When the N_{O} defect (site 1 of 3) in monoclinic MgO3Zn2 [Cc, no. 9] (substitution level 1/18) is calculated with GGA-PBEsol, the theoretical width of the largest electronic gap close to E_F is 0.999 eV and the theoretical electronic gap between occupied and empty levels is 0.028 eV. Experimentally, MgO3Zn2 (alloy, P63mc) has a band gap of 3.99 eV (film, optical transmission).
We ran r²SCAN0 on tetragonal HgSe2Zn [P-4m2, no. 115] and found that its theoretical width of the largest electronic gap close to E_F is 1.713 eV and its theoretical electronic gap between occupied and empty levels is 1.713 eV.
We ran PBEsol0 on NaMoTl2F6 [Fm-3m] and found that its theoretical width of the largest electronic gap close to E_F is 3.351 eV, its theoretical electronic gap between occupied and empty levels is 3.351 eV and its highest spin moment of any atom is 1.959 μ_B.
When a sheet of Si2Se is calculated with HSE06, the theoretical width of the largest electronic gap close to E_F is 0.699 eV and the theoretical electronic gap between occupied and empty levels is 0.699 eV.